Calculated properties

Q: What does HSE06 give for PbAu3O6 [C2/m]?
A: The calculated minimum direct energy gap is 1.03 eV.

Q: What does HSE06 give for SnTi3O8 [Immm]?
A: The calculated minimum direct energy gap is 3.39 eV and the calculated E_gap with SO coupling is 3.39 eV.

Task: estimate the HSE06 result for CsP3O8 [P-3].
Answer: calculated minimum direct energy gap 7.42 eV

Q: What does HSE06 give for B20 RuGe [P213]?
A: The calculated minimum direct energy gap is 0.71 eV.
When it is measured, the band gap is 0.15 eV (B20 cubic, ceramic, electrical resistivity).